DFT results

formula, space group, theory, result, experimental value
Al3PS3, Pmm2, HSE06 hybrid DFT, calculated least direct gap 2.60 eV, -
Sr2Ge2SeS3, Cc, r2SCAN meta-GGA, calculated least direct gap 1.84 eV, -
TlSrPOS3, "Pnma, No. 62", r2SCAN meta-GGA, calculated least direct gap 3.01 eV, -
Cu2ZnO4, I41/amd, r2SCAN meta-GGA, calculated least direct gap 0.84 eV, -
K3Cd2ZnSb3, P-62m, HSE06 hybrid DFT, calculated least direct gap 0.78 eV, -
Cd2B5O9I·H2O, P1, HSE06 hybrid DFT, calculated least direct gap 4.58 eV, -
TlGa2VSe6, "P1, No. 1", HSE06 hybrid DFT, calculated least direct gap 1.65 eV, -
BaSr4CaO6, "C2/m, No. 12", HSE06 hybrid DFT, calculated least direct gap 4.43 eV; density 5.02 g/cm³; energy above competing phases 33 meV/atom, -
LiGeSbTe3, "P3m1, No. 156", HSE06 hybrid DFT, calculated least direct gap 1.20 eV, -
InGeSbO6, "P312, No. 149", HSE06 hybrid DFT, calculated least direct gap 3.74 eV; density 6.62 g/cm³; energy above competing phases 10 meV/atom, -
NaBiTi2O6, R32, HSE06 hybrid DFT, calculated least direct gap 3.26 eV; density 6.25 g/cm³, "Na0.5Bi0.5TiO3 (alloy, rhombohedral perovskite, R3c): density 6.01 g/cm³ (ceramic, X-ray density, powder XRD Rietveld); NaBiTi2O6 (alloy, R3c): band gap 3.26 eV (diffuse reflectance)"
BaLa2PdO5, "P4/mbm, No. 127", HSE06 hybrid DFT, calculated least direct gap 4.30 eV, -
Cs4AgGaTe4, I222, HSE06 hybrid DFT, calculated least direct gap 2.55 eV, -
LiZnSb, "F-43m, No. 216", HSE06 hybrid DFT, calculated least direct gap 1.60 eV, -
HgGa2S4, Fd-3m, r2SCAN meta-GGA, calculated least direct gap 1.34 eV, "HgGa2S4 (I-4): smallest direct gap 2.85 eV (single crystal, 300 K, approximate, onset of direct transitions, Schottky barrier photosensitivity spectrum)"
KInSnTe4, "I222, No. 23", HSE06 hybrid DFT, calculated least direct gap 1.22 eV, -